Formula & Symmetry & System & Method & Result & observed \\
\hline
cubic CuAl$_3$ & No. 221 & - & GGA-PBE & density of states within about 0.2 eV of the Fermi energy 0.358 states/eV per atom; Fermi velocity averaged over the Fermi surface 12.26 10⁵ m/s & - \\
BaAgTeF & P4/nmm & - & DFT-LDA & computed smallest direct gap 1.534 eV & - \\
hexagonal NiAl (nickel monoaluminide) & No. 187 & fixed TiAl cell & r²SCAN & magnetic moment 0.00 Bohr magnetons per atom & - \\
rock-salt barium selenide & - & at 1.5 gigapascals & optB88-vdW & directionally averaged hole effective mass (harmonic mean) 0.425 m₀ & - \\
tetragonal TiTa$_2$Al & No. 123 & - & r²SCAN & density of states within about 0.2 eV of the Fermi energy 1.084 states/eV per atom; Fermi velocity averaged over the Fermi surface 2.983 10⁵ m/s; direction-averaged Drude plasma frequency 4.541 eV; basal-plane Drude plasma energy ħω_p 4.184 eV; bare c-axis plasma frequency ω$_p$,c 5.182 eV; direction-averaged resistivity scaling figure of merit (ρ$_{0λ}$) 8.557 10⁻¹⁶ Ω m² & - \\
wurtzite boron phosphide & - & ε_[0001] = +3%, uniaxial & GGA-PBEsol & lattice parameter a 3.175 angstrom; lattice parameter c 5.433 angstrom; density ρ 2.926 g/cc; ⟨d$_{NN}$⟩ 1.960 angstrom; minimum distance from B to its nearest neighbors 1.960 angstrom; maximum first-shell bond length around boron 2.022 angstrom & unstrained BP (cubic, F-43m): density 2.9 g/cm³ (298 K) \\
trigonal InAuAgSn & No. 156 & - & GGA-PBE & mean atomic volume 23.5 A^3/atom & - \\
hexagonal Nb$_2$CN & No. 187 & - & GGA-PBEsol & computed E$_g$ 0.00 eV & - \\
wurtzite BeO & P63mc & - & r²SCAN & mean atomic volume 6.9 A^3/atom & volume 6.90 Å³/atom (diffraction) \\
atokite (Pd$_3$Sn) & - & - & PET-OMAD-S (machine-learned potential) & ΔH$_f$ -0.55 eV/atom & - \\
hcp Ag & P63/mmc & +1% biaxial strain in the (0001) plane & GGA-PBEsol & lattice parameter a 2.900 angstrom; lattice parameter c 4.643 angstrom; density ρ 10.59 g/cc; ⟨d$_{NN}$⟩ 2.862 angstrom; minimum distance from Ag to its nearest neighbors 2.862 angstrom; maximum first-shell bond length around silver 2.900 angstrom & unstrained Ag (P63/mmc): a = 2.93, c = 4.79 Å (diffraction); unstrained Ag (cubic close-packed, Fm-3m): density 10.5 g/cm³ \\
rock-salt ScS & Fm-3m & at 2.5 GPa & GGA-PBEsol & density of states within about 0.2 eV of the Fermi energy 0.489 states/eV per atom; Fermi velocity averaged over the Fermi surface 7.694 10⁵ m/s; G$_{VRH}$ 63.67 GPa; Hill-averaged Young's modulus 162.6 GPa; elastic stiffness constant C$_{11}$ 301.1 GPa; elastic stiffness constant C$_{12}$ 31.66 GPa & - \\